DFT results

PBE predicts that ScAl5N6 (space group P31m) has an atomic volume of 11.2 Å³/atom.
SevenNet-l3i5 (machine-learned potential) gives SrMgC2O6 (space group Pmc21) an atomic volume of 11.7 Å³/atom.
PBE predicts that MnVO4 (space group No. 14) has an atomic volume of 9.9 Å³/atom.
PBEsol gives Y3LuO3S3 (space group No. 6) an atomic volume of 18.2 Å³/atom.
PBE gives AlInSc2O6 (space group Cm) an atomic volume of 11.5 Å³/atom.
PET-MAD-S 1.6+D3(BJ) (machine-learned potential) gives In5P3As2 (space group R3m) an atomic volume of 26.4 Å³/atom.
SevenNet-0 (machine-learned potential) gives MgGaAl14 (space group No. 166) (remark: doubtful: it relaxed to a cell whose proportions differ from the given one's by over 8%) an atomic volume of 17.0 Å³/atom.
PET-MAD-S 1.6 (machine-learned potential) predicts that face-centered cubic palladium has an atomic volume of 14.9 Å³/atom. Experimentally, it has a volume of 14.75 Å³/atom (diffraction).
MACE-MPA-0 (machine-learned potential) gives ZrTi4N5 (space group Immm) an atomic volume of 10.2 Å³/atom.
MACE-MPA-0 (machine-learned potential) predicts that CoPtGeSi (space group No. 4) has an atomic volume of 14.0 Å³/atom.
MACE-MPA-0+D3(BJ) (machine-learned potential) gives α-gallium germanium telluride an atomic volume of 27.4 Å³/atom.
PBEsol predicts that Mg2CdZnS2O2 (space group No. 6) has an atomic volume of 16.9 Å³/atom.
PET-OMAD-S (machine-learned potential) predicts that Sc3InN4 (space group Pm-3m) has an atomic volume of 11.5 Å³/atom.
PBEsol predicts that TlAuP2 (space group No. 160) has an atomic volume of 23.6 Å³/atom.
PET-OMat-S (machine-learned potential) gives Sc3B5As8 (space group Pm) an atomic volume of 17.3 Å³/atom.
PET-OMat-S (machine-learned potential) predicts that InAlPSb (space group No. 156) has an atomic volume of 27.9 Å³/atom.